the RPA on formation and cohesion (on r²SCAN's orbitals) run on cubic FeTi3 (Fm-3m) (remark: from hcp Ti) finished: random-phase-approximation (RPA) formation energy = 0.092 eV/atom
the RPA on formation and cohesion (on r²SCAN's orbitals) run on orthorhombic CNbV2 (Cmcm) finished: random-phase-approximation (RPA) formation energy = -0.40 eV/atom
the RPA on formation and cohesion (on r²SCAN's orbitals) run on Ti3AlC4 (Pm-3m) (remark: from hcp Ti) finished: random-phase-approximation (RPA) formation energy = -0.512 eV/atom
the RPA on formation and cohesion (on r²SCAN's orbitals) run on GeTe2 (P-3m1) finished: random-phase-approximation (RPA) formation energy = 0.107 eV/atom, RPA atomization energy per atom = 2.66 eV/atom
the RPA on formation and cohesion (on r²SCAN's orbitals) run on Ti2InN (P63/mmc) (remark: from hcp Ti and fcc In) finished: random-phase-approximation (RPA) formation energy = -1.093 eV/atom
the RPA on formation and cohesion (on r²SCAN's orbitals) run on FeB-type TiSi (Pnma) (remark: from hcp Ti) finished: random-phase-approximation (RPA) formation energy = -0.69 eV/atom; vs expt.: formation enthalpy = -39.2 kcal/mol (orthorhombic)
the RPA on formation and cohesion (on r²SCAN's orbitals) run on TiCrAs (P-62m) (remark: from hcp Ti and grey As) finished: random-phase-approximation (RPA) formation energy = -0.576 eV/atom
the RPA on formation and cohesion (on r²SCAN's orbitals) run on tetragonal Ge2LaPdRh (P4/nmm) finished: random-phase-approximation (RPA) formation energy = -0.87 eV/atom
the RPA on formation and cohesion (on r²SCAN's orbitals) run on anti-Ruddlesden-Popper Ca4Sb2O (I4/mmm) finished: random-phase-approximation (RPA) formation energy = -1.81 eV/atom, RPA atomization energy per atom = 3.83 eV/atom
the RPA on formation and cohesion (on r²SCAN's orbitals) run on F3MgTl fluoroperovskite finished: random-phase-approximation (RPA) formation energy = -3.03 eV/atom, RPA atomization energy per atom = 4.18 eV/atom
the RPA on formation and cohesion (on r²SCAN's orbitals) run on rhombohedral C4Ti3W (R-3m) (remark: from hcp Ti) finished: random-phase-approximation (RPA) formation energy = -0.717 eV/atom
the RPA on formation and cohesion (on r²SCAN's orbitals) run on L21 Co2FeGa (remark: from ferromagnetic hcp Co) finished: random-phase-approximation (RPA) formation energy = -0.242 eV/atom; vs expt.: formation enthalpy = -103 kJ/mol (give or take 0.027, at 298 K, by direct synthesis calorimetry)
the RPA on formation and cohesion (on r²SCAN's orbitals) run on monoclinic N2SiSr (P21/c) finished: random-phase-approximation (RPA) formation energy = -1.31 eV/atom, RPA atomization energy per atom = 5.19 eV/atom
the RPA on formation and cohesion (on r²SCAN's orbitals) run on Ni2In-type GeMnNi (remark: from α-Mn) finished: random-phase-approximation (RPA) formation energy = -0.301 eV/atom
the RPA on formation and cohesion (on r²SCAN's orbitals) run on rock-salt CaTe (Fm-3m) finished: random-phase-approximation (RPA) formation energy = -1.89 eV/atom, RPA atomization energy per atom = 3.77 eV/atom; vs expt.: formation enthalpy = -65 kcal/mol (NaCl type, 298 K), cohesive energy = 662 kJ/mol (heats of formation)
the RPA on formation and cohesion (on r²SCAN's orbitals) run on cubic CeMnNi4 (F-43m) (remark: from α-Mn) finished: random-phase-approximation (RPA) formation energy = -0.332 eV/atom